When Pt3Au2 [R-3m, No. 166] is calculated with r²SCAN (remark: the magnetic order is undecided), the maximum on-site magnetic moment is 0.40 Bohr magnetons, the volume magnetization μ0M is 0.00 T, the magnitude of the spin polarization at the Fermi level is 0.00 % and the energy of the lowest non-ferromagnetic order relative to the ferromagnetic state is -2 meV per magnetic atom.
When InSb2S4I [C2/m, No. 12] is calculated with HSE06+D3, the computed band gap is 2.05 eV.
When Pd5Se4 [P21/c] is calculated with r²SCAN+rVV10, the volumetric mass density is 8.44 g/cm^3, the energy relative to competing phases is 30 meV/atom, the cohesive energy is 4.00 eV per atom and the density of states at the Fermi level is 0.38 per eV per atom.
We ran r²SCAN on Ga5Pb [Cmmm, No. 65] and found that its volumetric mass density is 7.45 g/cm^3, its energy relative to competing phases is 190 meV/atom, its cohesive energy is 2.65 eV per atom and its density of states at the Fermi level is 0.39 per eV per atom.
We ran r²SCAN on Sr4MoO6 [R-3c] and found that its magnetic moment is 0.00 μB/atom.
When a (10-11)-oriented surface of Ti11OsB24 [R-3m, No. 166] is calculated with r²SCAN, the work function φ is 4.61 eV.
When TbHf15Ti16Al16 [P-3m1, No. 164] is calculated with r²SCAN (remark: 4f moments left out), the maximum on-site magnetic moment is 0.55 Bohr magnetons, the volume magnetization μ0M is 0.00 T, the magnitude of the spin polarization at the Fermi level is 0.00 % and the energy of the lowest non-ferromagnetic order relative to the ferromagnetic state is -4 meV per magnetic atom.
When the (110) surface of Co2VAl [Fm-3m] is calculated with r²SCAN (remark: on (110), N next to Co and V, H to Co), the DFT-r2SCAN reaction barrier for NH3 dissociation from the adsorbed molecular precursor is 0.81 eV and the NH3 dissociation TS energy (r2SCAN) is -0.341 eV.
We ran r²SCAN on the (101) surface of MgCdSi2P4 [I-4] and found that its surface energy per unit area is 1.03 J/m2.
When Ni6PtSb [Fm-3m, No. 225] is calculated with r²SCAN, the maximum on-site magnetic moment is 0.62 Bohr magnetons, the volume magnetization μ0M is 0.44 T, the magnitude of the spin polarization at the Fermi level is 49 % and the energy of the lowest non-ferromagnetic order relative to the ferromagnetic state is 20 meV per magnetic atom.
Experimentally, La3SbO3 (C2/m) has a volume of 22.02 Å³/atom (293 K, diffraction). We ran r²SCAN on La3SbO3 [C2/m, No. 12] and found that its average volume per atom is 22.2 Å3/atom.
We ran r²SCAN+rVV10 on a (110)-oriented surface of Th4Ru7Sb6 [Im-3m, No. 229] and found that its surface energy per unit area is 1.72 J/m2.